Ge2SiSe6 [C2/c, monoclinic] by r2SCAN+rVV10 -> shear modulus 15 GPa, Young's modulus 37 GPa
Gd3CuO6 [P-1, triclinic], temperature: 300 by Boltzmann equation in r2SCAN+U -> mean width of the phonons, as a share of their frequency, in r2SCAN+U at 300 K 2.7 %, share of the lattice thermal conductivity that is tunnelling between modes at 300 K by the Boltzmann equation in r2SCAN+U 12.55 %
BaCdSbF [P4/nmm, tetragonal] by HSEsol (remark: without LO-TO splitting) -> top optical phonon 234 cm⁻¹
Cs4IrO4 [C2/m] by r2SCAN (remark: without scattering by spins) -> lattice thermal conductivity along a at 300 K by the Boltzmann equation in r2SCAN 0.76 W/(m K), lattice thermal conductivity along b at 300 K by the Boltzmann equation in r2SCAN 1.19 W/(m K), lattice thermal conductivity along c at 300 K by the Boltzmann equation in r2SCAN 0.79 W/(m K), mean lattice thermal conductivity with one isotope of each element at 300 K by the Boltzmann equation in r2SCAN 0.96 W/(m K), lattice thermal conductivity in its best direction at 300 K by the Boltzmann equation in r2SCAN 1.19 W/(m K)
Th3SnC [Cmcm, orthorhombic] by r2SCAN -> volume 26.3 Å³ per atom
YMgIr [Pnma, orthorhombic] by r2SCAN -> density 8.27 g/cm³, energy above competing phases -42 meV/atom, cohesive energy 5.03 eV/atom, states at Fermi level 0.42 per eV per atom
Y4Pd3Al16 [P4/mmm] by r2SCAN -> bulk modulus 97 GPa
Fe2WO6 [Pbcn] by r2SCAN+U -> lowest optical vibration 39 cm⁻¹
kesterite Cu2ZnSiS4 [I-4] by r2SCANh, of the electrons alone, at long wavelengths -> birefringence 0.018, refractive index 2.495
Sc6FeAl2 [Fm-3m, cubic] by r2SCAN, Reuss's bound at 300 K -> Reuss bulk modulus at 300 K by r2SCAN 61.5 GPa
ZrTiPd [Amm2], (113) surface by r2SCAN -> surface energy 1.82 J/m²
CuGe12Si16P3 [P1, triclinic] by HSE06 -> complexity factor of the holes in HSE06 2.9, hole mass in HSE06, in the lightest direction 0.17 mₑ, hole mass in HSE06, in the heaviest direction 3.66 mₑ, least vertical distance from the holes' band to the next, near its edge, in HSE06 0.05 eV, assured complexity factor of the holes in HSE06 2.9, assured density-of-states mass of the holes in HSE06 0.75 mₑ
Lu2NiSn2 [C2/m, monoclinic] by r2SCAN+rVV10 -> density 9.92 g/cm³, energy above competing phases 28 meV/atom, cohesive energy 4.88 eV/atom, states at Fermi level 0.65 per eV per atom
ordered Ba0.5Sr0.5 [Cmmm, orthorhombic] by r2SCAN -> net moment 0.04 μB per atom
Sn2Te3 [R-3m], element: Sn by r2SCAN -> range of the isomer shifts of ¹¹⁹Sn's sites 0.00 mm/s, quadrupole splitting of ¹¹⁹Sn 0.03 mm/s
Sc8TiN6 [R-3] by r2SCAN -> resistivity at 300 K 28.1 μΩ cm
Ba4O3 [Pm-3m, cubic], (211)-oriented surface by r2SCAN+rVV10 -> work function 2.58 eV
Li2Cd2O3 [C2/m, monoclinic] by r2SCAN -> volume 11.8 Å³ per atom
strontium scandate [Cmcm, orthorhombic] by DD-r2SCANH with spin-orbit coupling -> calculated band gap 5.46 eV
TmBi2O4Cl [P4/mmm] by HSE06 (remark: 4f levels left out) -> calculated band gap 2.44 eV
GdRuSb2 [P4/nmm] by r2SCAN -> largest atomic moment 7.07 μB, magnetisation 0.00 T, size of the spin polarisation at Fermi level 0.00 %, lead of parallel spins over the best other order -5 meV per magnetic atom
rock-salt tantalum carbide [Fm-3m, cubic] by the bands' velocities (r2SCAN, with PBEsol's spin-orbit correction) -> plasma energy in r2SCAN 8.40 eV [experimental value: plasma energy 7.9 eV (fit to optical phase data)]
Sc4ZrN5 [I4/m, tetragonal] by r2SCAN -> bulk modulus 225 GPa
LaZnAl [P6_3mc, hexagonal] by r2SCAN -> density 5.35 g/cm³, energy above competing phases 17 meV/atom, cohesive energy 3.46 eV/atom, states at Fermi level 0.10 per eV per atom